Computed values

| Formula | Symmetry | System | Method | Remark | Result | expt. |
|---|---|---|---|---|---|---|
| tetragonal YOF | P4/nmm | point defect Mg$_{Y}$ | the study of a defect (r2SCAN, against HSE06's band edges, with one trapped carrier's self-interaction removed) | - | defect formation energy at mid-gap under the most favorable growth conditions 0.26 eV | - |
| HfTi$_3$O$_8$ | P2/c | point defect Cu$_{Ti}$ | r2SCAN, against HSE06's band edges | - | donor energy level below the bottom of the conduction band 3.80 eV; acceptor level position above E$_v$ 0.99 eV; depth of the defect's deepest level from the nearer band edge 2.10 eV | - |
| Sn$_{15}$RuTe$_{16}$ | R3m | - | r2SCAN+rVV10 | - | cell volume per atom 30.9 Å³ per atom | - |
| Ti$_2$VMo$_2$ | R$\bar{3}$m | - | PBEsol | - | cell volume per atom 15.0 Å³ per atom | - |
| CdAsP | Pna2$_1$ | - | HSE06+D3 | - | formation energy per atom -0.06 eV atom⁻¹ | - |
| Bi$_3$FeO$_7$ | C222$_1$ | - | r2SCAN+rVV10 | - | cell volume per atom 13.5 Å³ per atom | - |
| ZrCu$_6$Si$_2$ | P4/mmm | (103) face | r²SCAN | - | work function φ 4.31 eV | - |
| Fe$_4$AlGe | C2/m | - | r2SCAN+rVV10 | - | formation energy per atom -0.12 eV atom⁻¹ | - |
| CsHg(NO$_3$)Br$_2$ | P6$_3$/mmc | - | r2SCAN+rVV10 | - | crystal density 4.97 g/cm3; energy above the convex hull of competing phases 40 meV/atom; E$_{coh}$ 3.10 eV atom⁻¹ | - |
| AlB$_2$ | P6/mmm | - | r2SCAN+rVV10 | - | E$_{surf}$ for the lowest-energy termination of the most easily formed face 1.32 J/m^2 | - |
| GaAl$_{31}$Si$_{16}$Te$_{16}$ | P2 | - | HSEsol | - | theoretical SOC-corrected band gap 1.36 eV; crystal density 3.41 g/cm3; energy above the convex hull of competing phases 42 meV/atom | - |
| CaGe$_2$O$_5$ | P$\bar{1}$ | - | r2SCAN+rVV10 | - | cell volume per atom 11.2 Å³ per atom | volume = 11.35 Å³/atom (diffraction) |
| Bi$_2$TeO$_6$ | Cmce | - | G₀W₀@r2SCAN | - | bandgap calculated with G0W0 3.27 eV | - |
| AgGe2Si21O48 | P1 | - | HSE06 | - | theoretical E$_g$ 2.15 eV | - |
| Sc$_5$Hf$_5$Ge$_6$ | Amm2 | - | r2SCAN+rVV10 | - | formation energy per atom -0.82 eV atom⁻¹ | - |
| Ca2Nb2O7 | Fd-3m | - | a search for hops corrected in HSE06 (with a learned potential, which alone relaxed some or all structures) | - | copper interstitial migration energy along the most favorable pathway (HSE06) 1.827 eV | - |
| La$_2$Ni | Pnma | (210) face, spin polarisation off | PBEsol | - | surface energy σ 0.90 J/m^2 | - |
| RhGa$_5$ | I4/mcm | (110) face | r²SCAN | on the first side of (110), next to Rh | H$_2$ dissociated-state energy with the fragments next to each other (r2SCAN meta-GGA) -0.01 eV | - |
| Ca$_4$Ni$_2$CuC$_5$ | C2/m | (111) face, spin polarisation off | r²SCAN | - | work function φ 2.39 eV | - |
| SrIn$_2$O$_4$ | Pnma | - | the study of doping limits (r2SCAN, against HSE06's band edges) | - | p-type pinning energy relative to the VBM 0.86 eV; n-type Fermi-level limit below E$_C$ -0.51 eV | - |
| Ge$_4$SeS$_3$ | P$\bar{1}$ | point defect Ga$_{Ge}$ | the study of a defect (r2SCAN+rVV10, along one configuration coordinate) | - | Huang-Rhys factor of the defect 10.9; room-temperature spectral width of the acceptor emission 0.31 eV | - |
| orthorhombic CrB | - | (130) face | r²SCAN | - | surface energy σ 3.23 J/m^2 | - |
| VOCl | Pmmn | (001) surface | r²SCAN | - | surface energy σ 0.03 J/m^2 | - |
| Zn$_5$SeS$_4$ | I$\bar{4}$m2 | - | G0W0 with spin-orbit coupling | - | theoretical E$_g$ 3.30 eV | - |
| HgZn3Te4 | Pmn21 | - | HSE06 with spin-orbit coupling | - | theoretical E$_g$ 1.35 eV | - |
| LiAuS | Fddd | - | r²SCAN | - | r2SCAN electronic dielectric constant 6.42 | - |
| Ba$_4$Ti$_3$O$_{10}$ | Fmm2 | - | derived from HSE06, and from the study of doping limits (r2SCAN, against HSE06's band edges) | - | energy difference between the n-type and p-type doping limits 3.45 eV | - |
| Sc$_6$SbS$_4$ | Cmcm | - | r2SCAN+rVV10 | - | formation energy per atom -1.80 eV atom⁻¹ | - |
| Sc5TlGa2 | I4/mcm | (112) surface | r²SCAN | - | work function φ 3.02 eV | - |
| KCr$_3$S$_5$ | C2/m | - | r2SCAN+rVV10 | - | total magnetic moment per atom 0.00 μB per atom | - |
| TiGeO$_3$ | R$\bar{3}$ | - | r2SCAN+U+rVV10 | - | formation energy per atom -2.45 eV atom⁻¹ | - |
| UCo$_2$Si$_2$ | I4/mmm | - | r²SCAN | - | lowest energy change on exchanging the positions of two dissimilar atoms 2.56 eV | - |